According to PBEsol, the (0 0 1) surface plane of BiNbO₄ (bismuth niobate) (I4₁/a) (8.4 Å film) has a calculated min. direct gap of 3.062 eV. When bulk BiNbO4 (P-1) is measured, the band gap is 3.36 eV (powder, diffuse reflectance).

According to PBEsol, the neutral point defect Zr_{Ni} (6-fold site) in LaZrNi₈B₂ (P6/mmm) (36-atom cell) has a density of electronic states g(E) within roughly 0.4 eV on either side of the Fermi level of 0.575 states/eV per atom.

According to v2-sregTM, the (0 0 1) surface plane of Ag₂TlAsS₄ (I222) (12.1 Å film) has an electron affinity (EA) of 4.1 eV.

According to PBEsol, the (110) surface of ZrIrNiAl (F-43m) (8.8 Å film) has a surface energy γ of 1.8 J m⁻².

According to HSE06, a (010) thin film of Hf₄O (about 14 Å thick, with Zr for the outermost Hf) has a work function φ of 3.3 eV.

At the SevenNet-l3i5 (machine-learned potential) level, ordered NaBa₀.₅Sr₀.₅BO₃ (Cm) shows a B0 of 66 GPa.

At the r2SCAN level, the point defect Zn_{Sn} (4-fold site) in ordered LaPd₂Sn₁.₅Ge₀.₅ (C222) (1 in 9) shows a density of electronic states g(E) within roughly 0.4 eV on either side of the Fermi level of 0.542 states/eV per atom.

According to TM, the neutral point defect Ru_{Ni} in RuNi₄Al₅ (P4/m) (30-atom cell, from the pure elements) (remark: doubtful: it includes the strain energy of another functional's geometry) has a defect formation enthalpy ΔHf of -0.1 eV.

At the HSE06 level, the point defect Zr_{La} (9-fold site) in ordered La₄As₂.₅P₀.₅ (I-4) (1 in 16) (remark: doubtful) shows a substitution energy of 1.3 eV.

According to PBEsol, a (110) thin film of Sc₂ZnGa (about 9 Å thick) has a lattice constant a of 4.668 Å, a b-axis lattice constant of 6.602 Å, an average nearest-neighbor distance of 2.850 Å and a vertical height h between the lowest and highest atoms of 7.158 Å.

At the rev-vdW-DF2 level, the point defect Ti_{Hf} in Hf₂Ge (I4/mcm) (1 in 16) (remark: doubtful: it includes the strain energy of another functional's geometry) shows a substitution energy of 0.3 eV.

At the DD-r²SCANH level, SrO₆Cl₂ (Fdd2) shows a calculated largest Eg near the Fermi energy of 9.418 eV and a calculated energy separation between the highest filled and lowest empty states of 9.418 eV.

At the HSE06 level, NaMoIn₂F₆ (P4/mmm) shows a calculated energy gap of 2.3 eV.

At the r2SCAN level, the (1 0 1) surface plane of La₆Sn₃O₂ (I4/mmm) (4.8 Å film) shows a density of electronic states g(E) within roughly 0.2 eV on either side of the Fermi level of 1.035 states/eV per atom.

According to PBEsol, the neutral point defect Ag_{Bi} in Ag₃Bi₃ZrS₈ (R-3m) (30-atom cell, from the pure elements) has a defect formation enthalpy ΔHf of 1.4 eV.

According to LDA, CaPdAl₂Ge (Fmm2) has a density of electronic states g(E) within roughly 0.4 eV on either side of the Fermi level of 0.261 states/eV per atom.